PBEsol predicts that Ti7CN6 (space group R-3m) (-3.6% uniaxial strain along [1-100]) has a mean atomic volume of 9.2 Å³ per atom.
PBE gives Sr2Zr2Ni3O8 (space group #139) (remark: doubtful: it includes the strain energy of another functional's geometry) a heat of formation of -1.85 eV/atom.
PBE gives TiMoRe2 (space group Fm-3m) (-1% biaxial strain in the (110) plane) a mean atomic volume of 15.1 Å³ per atom.
Stillinger-Weber (force field) predicts that HgZnTe2 (space group P-4m2) (-3% uniaxial strain along [001]) (remark: without LO-TO splitting) has a highest Γ-point phonon frequency of 262 cm⁻¹.
PBE predicts that YAl2InN4 (space group #65) has a ρ_calc of 5.622 g cm⁻³, an avg. NN distance rNN of 2.240 Å, a unit-cell parameter a of 6.375 Å, a cell parameter along the b axis of 8.989 Å, a lattice constant c of 3.233 Å and an In-site bond length averaged over the 6 nearest neighbours of 2.242 Å.
Experiment gives Mg2SiO4 (forsterite, Pnma) a band gap of 8.7 eV (300 K, normal-incidence specular reflectance). PBEsol predicts that Mg2SiO4 (space group Pbam) has a computed lowest direct band-gap energy E_dir of 4.562 eV.
PBEsol predicts that AgLi7O4 (space group #10) has a Li-site bond length averaged over the 2 nearest neighbours of 1.803 Å.
MACE-MPA-0 (machine-learned potential) predicts that InAgO (space group #67) has a maximum zone-centre phonon frequency ω_max of the modelled cell of 447.1 cm⁻¹.
r²SCAN+rVV10 predicts that copper iron tin selenide (space group #121) has a maximum spin magnetic moment on a single atom of 3.278 μB.
PBE predicts that Zr3NbC4 (space group #221) has a ρ_calc of 6.859 g cm⁻³, an avg. NN distance rNN of 2.324 Å, a unit-cell parameter a of 4.647 Å and a Zr-site bond length averaged over the 6 nearest neighbours of 2.324 Å.
When Si (Fd-3m) is measured, the volume is 20.02 Å³/atom (300 K, diffraction). PBE predicts that 2H-elemental silicon has a mean atomic volume of 20.4 Å³ per atom.
PBE gives Mg6ZnO7 (space group #166) a mean atomic volume of 9.7 Å³ per atom.
GFN1-xTB (tight binding) gives Ti6CN5 (space group #12) (-1.5% biaxial strain in the (001) plane) a mean atomic volume of 9.2 Å³ per atom.
Experiment gives GaP (F-43m) an electronic permittivity of 9.08 and a refractive index of 3.452 (zinc blende, at 545 nm). PBE gives zincblende gallium monophosphide a mean high-frequency relative permittivity of 10.63, a polarization-averaged long-wavelength refractive index of 3.260 and an extraordinary minus ordinary refractive index of 0.000.
As measured, unstrained KTaO3 (Pm-3m) has a volume of 12.69 Å³/atom (298 K, diffraction). SevenNet-l3i5 (machine-learned potential) gives potassium metatantalate (space group #221) (+1% biaxial strain in the (001) plane) a mean atomic volume of 13.3 Å³ per atom.
PBE+U gives Na4LuCrO5 (space group #63) a heat of formation of -2.17 eV/atom.
PBEsol gives Co3Ge2S2 (space group R-3m) (-2.4% uniaxial strain along [0001]) a computed Eg of 0.00 eV.
PBEsol predicts that Nb2CuAl (space group #47) (+1% biaxial strain in the (001) plane) (remark: without LO-TO splitting) has a highest Γ-point phonon frequency of 347 cm⁻¹.
MACE-MPA-0 (machine-learned potential) predicts that Ba2MnCdO4 (space group #123) (-2.4% biaxial strain in the (001) plane) has a mean atomic volume of 18.2 Å³ per atom.
r2SCAN predicts that SrCaTi2O6 (space group #121) (-3.6% biaxial strain in the (001) plane) has an εzz (z normal to the (001) plane) of 2.772 %.
Measurements on In0.5Al0.5P (zincblende random alloy, F-43m) find a smallest direct gap of 2.6 eV (film, low-temperature optical absorption). PBEsol gives InAlP2 (space group #160) (on the lattice of GaAlP2) a computed lowest direct band-gap energy E_dir of 2.123 eV.
PBE gives VRhAs (space group Pnma) a mean atomic volume of 14.7 Å³ per atom.
Measurements on Mg2Pb (Fm-3m) find a = 6.836 Å (300 K) and a density of 5.1 g/cm³ (antifluorite). r2SCAN gives antifluorite dimagnesium plumbide a unit-cell parameter a of 6.823 Å, a ρ_calc of 5.350 g cm⁻³, an avg. NN distance rNN of 2.954 Å, a distance from magnesium to the closest atom in its first coordination shell of 2.954 Å and a first-shell Mg bond distance (max.) of 2.954 Å.
r2SCAN predicts that a two-dimensional structure of Ca2FeO3Cl has a net magnetic moment μ of 0.67 μB per atom.